Computed values

Calculations on the cubic potassium antimonide(1 1 0) surface (8.7 Å thick film) with DFT (LDA) yield an ionization potential of 3.1 eV. In the lab, K3Sb (phase not stated) shows an ionisation energy of 2.6 eV (film, photoelectric threshold energy, photoemission threshold).
Calculations on the monoclinic potassium yttrium carbide KYC4(0 1 0) surface in C2/m, No. 12 (5.8 Å thick film) with DFT-PBE yield an ionization potential of 5.5 eV.
Calculations on a nanosheet of rhombohedral InGaSSe in R3m, No. 160 (3 ML) with rev-vdW-DF2 (remark: doubtful) yield an E_vac − E_CBM of 4.5 eV.
Calculations on c-silicon with WC yield a volume of 20 A^3/atom. Measurements on it find a volume of 20.02 Å³/atom (diffraction).
With PBE+D3, we obtain for Sb substituting for Te (site 5 of 6) in Hg2ZnTe3 in P1 (1 in 12) (remark: doubtful: it includes the strain energy of another functional's geometry) a ΔE_sub of 1.0 eV.
With PBE+D3, we obtain for a (1 0 0) slab of monoclinic AgAl intermetallic in P2/m, No. 10 (8.6 Å thick film) a calculated bandgap of 0.0 eV.
Calculations on a neutral missing iridium atom in γ-brass Ir2Zn11 (cell size N_atoms = 26) with DFT-PBEsol yield a mean radial displacement of the defect's first coordination shell (positive outward) of -0.060 Å and a largest atomic shift in the host crystal of 0.163 Å.
Calculations on a nanosheet of tetragonal Ge2CO2 in I-4m2, No. 119 (2 ML) with PBE+D3 yield an E_vac − E_CBM of 6.0 eV.
Calculations on the monoclinic indium aluminum gallium nitride In3Al2GaN6(0 1 0) surface in Cm, No. 8 (5.0 Å thick film) with DFT-r2SCAN yield an ionization potential of 5.1 eV.
Calculations on orthorhombic hafnium zirconium niobium nitride HfZrNbN3 in Imm2, No. 44 with PET-MAD-S 1.6 (machine-learned potential) yield a volume of 12 A^3/atom.
Calculations on orthorhombic mercury iridium oxide HgIrO3 in Cmcm, No. 63 with DFT (LDA) (remark: doubtful: it includes the strain energy of another functional's geometry) yield a formation enthalpy of -0.7 eV per atom.
Calculations on zinc blende tin carbide with PBE0@PBE yield a calculated direct gap Eg,dir of 2.068 eV.
With vdW-DF-cx, we obtain for a sheet of ZrNCl in R-3m (2 layers) an ionization potential of 6.7 eV.
Calculations on rhombohedral gallium indium oxide GaInO3 in R-3, No. 148 with DFT-HSE06 yield a calculated bandgap of 3.4 eV. Measurements on GaInO3 (β-Ga2O3 type, C2/m) find a band gap of 3.3 eV (approximate).
Calculations on the orthorhombic molybdenum chromium oxide MoCrO4(1 0 0) surface in Cmmm, No. 65 (6.5 Å thick film) with DFT-PBE (remark: not the ground state) yield a density of states within about 0.2 eV of the Fermi energy of 0.562 states/eV per atom, a spin polarisation near the Fermi level of 79.51 % and a maximum atom-resolved spin moment of 2.374 μB.
Calculations on TaWN2 in P3m1 with DFT-PBEsol yield a volume of 12 A^3/atom.
Calculations on a neutral Al vacancy (site 1 of 2) in TiNbRu4Al2 in P4/mmm (32-atom cell, from the pure elements) with MACE-MPA-0 (machine-learned potential) yield a formation energy of 4.4 eV.
With PET-OMat-S (machine-learned potential), we obtain for the trigonal ordered Sn0.5Ge0.25Si0.25(11-20) surface in P3m1, No. 156 (6.4 Å film with H-terminated surfaces) a surface energy referenced to the bulk and molecular H2 of 0.100 J/m².
Calculations on the (11-20) surface of Pb2STe in R-3m (8.7 Å film) with DFT-PBEsol yield an E_vac − E_CBM of 3.7 eV.
Calculations on the L10 NiFe(1 1 0) surface in P4/mmm, No. 123 (7.1 Å thick film) with DFT-PBE (remark: doubtful) yield a spin polarisation near the Fermi level of -66.81 %.
Calculations on Ga6AsP2Sb3 in P31m with DFT (LDA) yield a formation enthalpy of -0.2 eV per atom.
Calculations on a nanosheet of trigonal SiSSe in P3m1, No. 156 (3 ML) with PBEsol+D3(BJ) (remark: doubtful) yield an ionization potential of 6.0 eV.
With rev-vdW-DF2, we obtain for a nanosheet of hexagonal WSeTe in P63mc, No. 186 (2 ML) (remark: doubtful) an average electron effective mass of 0.54 m_e.
Calculations on trigonal scandium aluminum nitride ScAl5N6 in P31m, No. 157 with DFT (LDA) (remark: doubtful) yield a hole effective mass (harmonic mean over directions) of 1.211 m_e.
With DFT-PBEsol, we obtain for a neutral tin-on-tellurium antisite in a sheet of SnPtTeSSe2 (cell size N_atoms = 36) a geometric thickness (center to center of the outermost atoms) of 3.460 Å, a mean radial displacement of the defect's first coordination shell (positive outward) of 0.085 Å and a largest atomic shift in the host crystal of 0.284 Å.
Calculations on a (1 1 0) slab of tetragonal CoNi4Al5 intermetallic in P4/mmm, No. 123 (6.0 Å thick film) with DFT-r2SCAN yield a work function φ of 4.8 eV.
Calculations on the trigonal ordered ZnS0.5Se0.5(11-20) surface in P3m1, No. 156 (5.8 Å thick film) with HSE06@PBE yield an E_vac − E_CBM of 3.1 eV.
Calculations on a nanosheet of monoclinic hafnium platinum sulfide HfPtS4 in P2/m, No. 10 (1-layer slab) with HSE06@PBE yield an ionization potential of 6.5 eV.
With DFT-PBEsol, we obtain for a neutral missing carbon atom (next to 3 Si and 1 Ti) in rhombohedral TiSiC2 in R3m, No. 160 (biaxial ε∥ = -1%, (0001) plane in the ordered lattice's basis, cell size 64 atoms) a calculated largest energy gap near the Fermi level of 0.971 eV and a calculated ε(lowest unoccupied) − ε(highest occupied) of 0.000 eV.
With DFT (LDA), we obtain for the (001) surface of Al4GeO8 in C2/m (22.8 Å film) a calculated direct gap Eg,dir of 2.140 eV.
Calculations on the monoclinic ordered Zr0.8Ti0.2C(1 0 0) surface in C2/m, No. 12 (14.2 Å thick film) with DFT-PBE yield a work function φ of 3.4 eV.
Calculations on a neutral missing scandium atom in rhombohedral scandium indium gallium nitride Sc2InGaN4 in R-3m, No. 166 (cell size N_atoms = 32) with DFT-PBEsol (remark: doubtful: the moment doesn't fit the electron count, so bands are partly filled on this k-mesh) yield a net spin magnetic moment per cell of 1.227 μB and a maximum atom-resolved spin moment of 0.203 μB.